AuCu3-type LuPt3; DFT (LDA); lattice constant a 3.992 angstrom [experimental value: a = 4.027 Å (X-ray powder diffraction)]
FeSi-type manganese monosilicide; rVV10; lattice constant a 4.533 angstrom [experimental value: a = 4.56 Å (B20, 298 K)]
K4Si23 in Pm-3n; PBE0; lattice constant a 10.273 angstrom [experimental value: a = 10.3 Å (single crystal)]
AlB2-type scandium diboride in P6/mmm; HSEsol; lattice constant a 3.123 angstrom; c-axis lattice parameter 3.487 angstrom [experimental value: a = 3.146, c = 3.517 Å (AlB2 type)]
perovskite neodymium scandate; HSEsol; lattice constant a 5.748 angstrom; unit-cell parameter b 7.940 angstrom; c-axis lattice parameter 5.528 angstrom [experimental value: a = 5.776, b = 8.003, c = 5.576 Å (orthorhombic perovskite, Pnma setting, powder X-ray diffraction, on the paper's own axes)]
CoS2 in Pa-3; r2SCAN+D3; lattice constant a 5.494 angstrom [experimental value: a = 5.535 Å]
Ca2N in R-3m; HSEsol; lattice constant a 3.565 angstrom; c-axis lattice parameter 19.198 angstrom [experimental value: a = 3.624, c = 19.1 Å (powder diffraction)]
orthorhombic CsSmCdSe3 in Cmcm; PBE0; lattice constant a 4.343 angstrom; unit-cell parameter b 16.208 angstrom; c-axis lattice parameter 11.312 angstrom [experimental value: a = 4.3, b = 15.779, c = 11.201 Å (153 K, diffraction, on the paper's own axes)]
hexagonal Sc5Ge3 in P6_3/mcm; SCAN; lattice constant a 7.914 angstrom; c-axis lattice parameter 5.870 angstrom [experimental value: a = 7.94, c = 5.88 Å (hexagonal)]
Cs2ZnGe3S8 in P21/c; DFT-r2SCAN (remark: it relaxed far from the starting structure); lattice constant a 7.312 angstrom; unit-cell parameter b 17.076 angstrom; c-axis lattice parameter 15.636 angstrom; β angle 124.28 deg
tetragonal lead(II) oxide in P4/nmm; r2SCANh; lattice constant a 3.968 angstrom; c-axis lattice parameter 5.381 angstrom [experimental value: a = 3.947 Å (litharge (red, α, B10 type))]
cesium tin(IV) iodide double perovskite; DFT-HSE06; lattice constant a 11.957 angstrom [experimental value: a = 11.628 Å (cubic, powder, 298 K, XRD Rietveld refinement)]